First-principles data

compound; symmetry; case; functional; remark; result; measured
InSnF5; Immm, no. 71; +1.5% (001) biaxial strain; DFT (PBEsol); -; computed lowest direct band-gap energy E_dir 2.750 eV; -
ordered AlP0.5Sb0.5; P3m1, no. 156; -; revPBE0; -; computed lowest direct band-gap energy E_dir 1.656 eV; -
Pb3SeTe2; Immm; +1% biaxial strain in the (001) plane; DFT (r2SCAN); -; computed lowest direct band-gap energy E_dir 0.890 eV; -
InAl7N5AsP2; Pm, no. 6; uniaxial [010] strain of +2%, laterally clamped; sX-LDA; doubtful: the gap is so narrow that the bands may be crossed or inverted; computed lowest direct band-gap energy E_dir 0.089 eV; -
NaSnAs; P3m1, no. 156; -; hybrid DFT (HSE06); -; "computed lowest direct band-gap energy E_dir 1.244 eV; orientationally averaged effective hole mass (harmonic average) 0.397 m_0; Voigt–Reuss–Hill shear modulus 15.87 GPa; polycrystalline Young's modulus (Hill) 40.31 GPa; elastic constant C11 74.56 GPa; elastic constant C12 20.23 GPa"; NaSnAs (P63mc): smallest direct gap 0.76 eV (powder, diffuse reflectance)
ordered Cd0.5Zn0.5Sn0.5Ge0.5O2; Pm, no. 6; [010]–[001] shear strain: +4.5%; hybrid DFT (HSE06); -; "computed lowest direct band-gap energy E_dir 2.127 eV; strain energy 1.595 meV/atom; τ 0.762 GPa"; -
Ga2AlN3; P3m1, no. 156; +3% uniaxial deformation along [0001]; DD-r2SCANH; -; computed lowest direct band-gap energy E_dir 3.833 eV; Ga2AlN3 (alloy, P63mc): band gap 4.09 eV (film, photoluminescence peak)
BiSeBr; P21/m, no. 11; [010]–[100] shear strain: +1.12%; rVV10; -; computed lowest direct band-gap energy E_dir 1.211 eV; BiSeBr (Pnma): smallest direct gap 1.54 eV (film, room-temperature photoluminescence peak)
Na4H4TeS3; Cm, no. 8; -; hybrid DFT (HSE06); -; computed lowest direct band-gap energy E_dir 1.765 eV; -
ordered Ge0.5Sn0.5O2; P21/c, no. 14; -; hybrid DFT (HSE06); -; computed lowest direct band-gap energy E_dir 3.050 eV; -
ordered Rb2Se0.5Te0.5; P4/mmm, no. 123; using the K4SeTe cell parameters; DD-r2SCANH; -; computed lowest direct band-gap energy E_dir 3.862 eV; -
SiO2; Ibam; -2.4% biaxial strain in the (010) plane; hybrid DFT (HSE06); -; computed lowest direct band-gap energy E_dir 7.812 eV; unstrained SiO2 (P42/mnm): optical gap 8.75 eV (single crystal, 290 K, optical absorption threshold)